First-principles data

At the HSE06@PBE level, the hexagonal perovskite CsMgCl₃ (112̄0) surface (11.2 Å film) shows a calculated Eg^dir of 5.846 eV. Experimentally, bulk CsMgCl3 (P63/mmc) has a band gap of 8.5 eV.
At the GGA-PBE level, a Ru-for-Co substitution in TiNbCo₄ [F4̄3m] (1 in 16) shows a substitutional energy of 0.2 eV.
According to GGA-PBE, an atomically thin sheet of SnPtS₂Se₂ [C2/m] (1 layer) has an electron affinity (EA) of 4.7 eV.
According to GGA-PBEsol, an atomically thin sheet of ordered Sb₂Se₀.₅S₂.₅ (remark: doubtful: the cell and its end members may not have kept one structure) has a ΔE_mix vs. isostructural 2D Sb₂S₃ and 2D Sb₂Se₃ of 1.965 meV/atom.
At the HSE06@PBE level, the PbSnSeTe (112̄0) surface [R3m] (4.4 Å film) shows an IP of 5.0 eV.
At the GGA-PBEsol level, the α-TiO (100) surface (16.7 Å film) shows a N(E) within ~0.2 eV of EF of 0.544 states/eV per atom.
At the GGA-PBE level, the Ti₄CN (100) surface [Cmmm] (7.1 Å film) shows a surface energy σ of 2.6 J/m^2.
According to GGA-PBE, Co₂Cu [C2/m] has a magnetization M of 1.1 μB per atom.
At the AM05 level, a N-for-O substitution (next to 3 Cd and 1 Mg) in MgCdZnO₃ [P3m1] (1 in 18) shows a calculated HOMO-LUMO energy gap ΔEHL of 0.000 eV.
According to GGA-PBE, a neutral O interstitial in RuCo5Al6 [P4/mmm] (24-atom cell) has a maximum host-atom displacement of 0.390 Å.
According to GGA-PBE, cuprite (Cu₂O) has a polycrystalline shear modulus in the Voigt-Reuss-Hill approximation of 8.38 GPa, a Young's modulus E in the Hill approximation of 24.51 GPa, a single-crystal elastic constant C11 of 124.5 GPa, a single-crystal elastic constant C12 of 105.4 GPa, a single-crystal elastic constant C44 of 7.68 GPa and a ν (Hill average) of 0.464. In the lab, it shows a shear modulus of 10.35 GPa (cuprite), a Young's modulus of 30.12 GPa, a C11 of 116.5 GPa (pulse-echo), a C12 of 105 GPa (cuprite, simple cubic, quoted earlier experiment), a C44 of 10.9 GPa (4 K, ultrasonic pulse echo) and a Poisson's ratio of 0.455 (Cu2O type, Hill average from single-crystal elastic constants, ultrasonic pulse).
At the PET-OMAD-S (machine-learned potential) level, Mg₃NP [Pnma] (remark: without LO-TO splitting) shows a top zone-centre optical mode of 575 cm⁻¹.